Computed values

CdI2-type MgI2 (P-3m1) by HSE06@PBE → computed energy band gap 4.47 eV
Si2CGe (P3m1), (11-20) facet, slab thickness = 5.2 Å by PBEsol → E_surf 1.08 J/m²
ordered Al0.75In0.25N (Cmmm) by optB88-vdW → formation energy from the elements -1.08 eV per atom
AgCu2AuSn2 (I4mm) by PBEsol → formation energy from the elements -0.05 eV per atom
molybdenum mononitride (P63/mmc), (11-20) facet, slab thickness = 4.2 Å by LDA → E_surf 2.90 J/m²
Cd4Se3S (P-43m), Al substituting for Cd, 1 in 16 by r²SCAN → computed maximum bandgap in the neighbourhood of the Fermi energy 1.139 eV, computed ε(lowest unoccupied) − ε(highest occupied) 0.000 eV
InGaSb2 (I-42d) by PBE+D3(BJ) (remark: doubtful) → C44 26.76 GPa, Hill-averaged Poisson ratio 0.299, empirically predicted hardness HV 3.223 GPa, polycrystalline longitudinal sound velocity 3.667 km/s, transverse sound velocity vt of the polycrystalline aggregate 1.963 km/s, θD^el 205.4 K
alpha-quartz germanium oxide (P3121), (0001) facet, slab thickness = 9.4 Å by PBEsol+D3 → CBM depth below vacuum 5.37 eV
ordered Mg0.5Cd0.25Zn0.25O (P1), neutral O-site vacancy (site 8 of 8), 32-atom host supercell, chemical potentials taken from the elemental phases by LDA (remark: doubtful: it includes the strain energy of another functional's geometry) → formation energy 5.41 eV
BiIn2SbTe6, neutral In-on-Te antisite (next to 2 Bi and 1 In) in a sheet, 20-atom host supercell, chemical potentials taken from the elemental phases by revTPSS (remark: doubtful: it includes the strain energy of another functional's geometry) → formation energy 1.54 eV
YScCl6 (R3) by PBE+D3(BJ) (remark: doubtful) → conduction-band effective mass 4.08 m0
body-centered cubic molybdenum by PBE → volume 15.8 Å3/atom [experiment: volume = 15.58 Å³/atom (diffraction)]
YScN2, (110) film, about 10 Å thick ({100} on the underlying cubic axes), with In for the outermost Y by HSE06 → computed direct band gap 1.371 eV
zinc tin trioxide (R32) by PBE → formation energy from the elements -1.50 eV per atom
Pt3PdBi3Sb5 (P1) by PBE → formation energy from the elements -0.35 eV per atom
ordered Mg0.5Zn0.5Br2 (C2/m), nanosheet, 2-layer by PBEsol+D3(BJ) → E_vac − E_VBM 7.12 eV
ordered Cd0.5Hg0.5S0.5Se0.5 (R3m) by PBEsol → formation energy from the elements -0.37 eV per atom
Cd2HgSeTe2 (P3m1), Bi substituting for Se, 1 in 4 by HSE06 (remark: doubtful: the moment doesn't fit the electron count, so bands are partly filled on this k-mesh) → computed maximum bandgap in the neighbourhood of the Fermi energy 0.377 eV, computed ε(lowest unoccupied) − ε(highest occupied) 0.000 eV, cell spin magnetic moment 0.503 μ_B, largest atomic spin magnetic moment 0.140 μ_B
ordered Ge0.5SiSn0.5C (I-4m2), (100) facet, slab thickness = 5.3 Å by PBE → vacuum work function 4.91 eV
alpha-thorium disilicide by LDA → DOS near EF (about ±0.2 eV) 0.716 states/eV per atom
Ca2ZnN2 (I4/mmm), (110) facet, slab thickness = 10.0 Å by HSE06 → E_vac − E_VBM 4.14 eV
InGa3Se3S (P3m1), neutral S-on-Ga antisite (next to 1 Ga and 3 Se), 32-atom cell by PBE+D3 → cell spin magnetic moment 1 μ_B, largest atomic spin magnetic moment 0.425 μ_B
MnCoB4 (Pmm2), (110) surface, 7.1 Å film by r²SCAN (remark: doubtful: it includes the strain energy of another functional's geometry) → E_surf 2.46 J/m²
orthorhombic germanium(II) selenide, nanosheet, 3-layer by PBE0@PBE → CBM depth below vacuum 3.13 eV [experiment: GeSe (Pnma): electron affinity = 4.27 eV (ionisation energy less the band gap)]